First-principles data

Crystal	Space group	Case	Theory	Remark	Result	measured
PtCrK$_4$F$_{12}$	R$\bar{3}$m	+1.5% biaxial strain in the (0001) plane	DFT (r2SCAN)	-	theoretical band gap 0.00 eV	-
Mn5Si3-type Y$_5$Si$_3$	-	-1% uniaxial strain along [0001]	DFT (r2SCAN)	-	theoretical band gap 0.00 eV	unstrained Y5Si3 (P63/mcm): band gap = 0 eV (a metal, no gap)
V$_2$TlK$_5$O$_7$	Pc	-	PBE+U	-	lattice constant a 6.560 Å; lattice constant b 9.471 Å; lattice constant c 11.29 Å; β of the conventional cell 122.6 °	-
ordered Ge$_{0.375}$Si$_{0.625}$	Amm2	-0.8% uniaxial strain along [010]	DFT (r2SCAN)	-	energy relative to the unstrained cell 0.695 meV/atom; uniaxial stress, positive in tension -1.307 GPa	-
hexagonal molybdenum phosphide	-	+1.2% biaxial strain in the (0001) plane	DFT-PBEsol	-	density of states within about 0.2 eV of the Fermi level 0.414 states/eV per atom; mean Fermi velocity 5.943 10⁵ m/s; energy relative to the unstrained cell 4.849 meV/atom; mean in-plane stress, positive in tension 4.615 GPa	-
Zn2CrP2O9	C2	-	PBE+U	-	largest spin moment on one atom 2.230 μB	-
ordered Ge$_{0.75}$Si$_{0.25}$O$_2$	C2/m	-	DFT-PBEsol	-	volume 9.1 Å³/atom	-
AlCo$_2$LiO$_4$	C2/m	-	DFT-PBEsol	-	net magnetic moment 0.75 μB/atom	-
Zr$_2$Hf$_3$C$_4$N	Cm	-	DFT-PBEsol	-	formation energy -1.22 eV/atom	-
TiHfN$_2$Cl$_2$	Pmm2	-	SevenNet-0+D3(BJ) (machine-learned potential)	-	lowest optical phonon at the zone centre (negative if imaginary) 49.14 cm⁻¹	-
CdHgSe2	R3m	-	PBE+D3	-	energy relative to the P3m1 structure -4.43 meV/atom	-
HfWTi2O8	Cmm2	-	DFT-PBE	-	formation energy -2.79 eV/atom	-
gallium orthophosphate	I$\bar{4}$	-	MACE-MPA-0 (machine-learned potential)	-	elastic constant C44 20.80 GPa; Poisson's ratio (Hill average) 0.163; longitudinal speed of sound in a polycrystal 4.254 km/s; transverse speed of sound in a polycrystal 2.699 km/s; elastic Debye temperature 350.5 K	-
corundum-type indium(III) oxide	R$\bar{3}$c	-	DFT-PBE	-	lattice constant a 5.581 Å; lattice constant c 14.77 Å; density 6.944 g/cm³; mean distance to the nearest neighbour 2.158 Å	a = 5.49, c = 14.52 Å (corundum type), density = 7.3115 g/cm³ (α, corundum)
Sb4S2TeSeI4	Pm	-	PBE+D3(BJ)	-	volume 30.8 Å³/atom	-
B2 NiMn	Pm$\bar{3}$m	+2.4% biaxial strain in the (110) plane	DFT (r2SCAN)	not the ground state	density of states within about 0.4 eV of the Fermi level 0.578 states/eV per atom; largest spin moment on one atom 3.903 μB; energy relative to the unstrained cell 10.01 meV/atom; mean in-plane stress, positive in tension 5.414 GPa	-
AlGaNP	P3m1	-2% biaxial strain in the (10-10) plane	r²SCAN+rVV10	-	volume 15.0 Å³/atom	-
In$_2$ScYN$_4$	Cm	+2% biaxial strain in the (100) plane	DFT (r2SCAN)	-	longest distance from N to its first shell of neighbours 2.426 Å; strain normal to the (100) plane -1.029 %	-
ZrGa2-type Al$_2$Ti	-	-	EAM (force field)	without LO-TO splitting	highest zone-center phonon frequency 399 cm-1	-
SnMnCu$_2$	Ama2	+1% uniaxial strain along [100]	DFT-PBEsol	not the ground state	longest distance from Cu to its first shell of neighbours 2.919 Å; mean transverse strain -0.260 %	-
Ti$_4$N$_4$SO	Cm	+1.12% shear strain between [001] and [010]	DFT-PBE	-	mean electron effective mass 1.01 m_e	-
FeMgO$_2$	P4/mmm	-	DFT-PBEsol	-	density of states within about 0.2 eV of the Fermi level 0.436 states/eV per atom; mean Fermi velocity 3.998 10⁵ m/s; spin polarisation near the Fermi level -57.96 %; largest spin moment on one atom 2.271 μB	-
Bi$_2$Ba$_2$O$_2$Se$_3$	C2/m	+1.5% uniaxial strain along [010]	DFT-PBEsol	-	volume 26.3 Å³/atom	unstrained Bi2Ba2O2Se3 (P21/c): volume = 26.45 Å³/atom (295 K, diffraction)
titania	P3$_2$21	on the lattice of SnO2	DFT (r2SCAN)	doubtful	hole mass (harmonic mean over directions) 2.148 m_e	unstrained TiO2 (anatase, I41/amd): hole mass = 0.8 m_e
Ta3Nb3CN2	P3m1	-2.25% biaxial strain in the (0001) plane	DFT-PBEsol	-	density of states within about 0.2 eV of the Fermi level 0.407 states/eV per atom; energy relative to the unstrained cell 20.20 meV/atom; mean in-plane stress, positive in tension -10.86 GPa	-
magnesium plumbide	Fm$\bar{3}$m	-3% uniaxial strain along [001]	PET-OMat-S (machine-learned potential)	without LO-TO splitting	highest zone-center phonon frequency 210 cm-1	-
MoHf$_2$N$_3$	Immm	-	vdW-DF-cx	-	density of states within about 0.2 eV of the Fermi level 0.382 states/eV per atom	-
KLaZrTiO6	P2/m	-	DFT (r2SCAN)	-	theoretical smallest direct gap 2.946 eV	-
NiV$_2$Si$_6$	Immm	-	DFT (r2SCAN)	doubtful: it includes the strain energy of another functional's geometry	formation energy -0.21 eV/atom	-
rhombohedral antimony	R$\bar{3}$m	+1% uniaxial strain along [11-20]	PET-OMAD-S (machine-learned potential)	-	lowest optical phonon at the zone centre (negative if imaginary) 86.57 cm⁻¹	-
La4Zr3O12	R-3	+3% shear strain between [11-20] and [0001]	DFT-PBEsol	-	hole mass (harmonic mean over directions) 1.087 m_e; energy relative to the unstrained cell 2.950 meV/atom; shear stress 2.336 GPa	-
PtVS$_4$	P2/m	-	PBE+D3(BJ)	-	density 5.967 g/cm³; mean distance to the nearest neighbour 2.372 Å; lattice constant a 5.119 Å; lattice constant b 3.404 Å; lattice constant c 5.977 Å; β of the conventional cell 90.09 °	-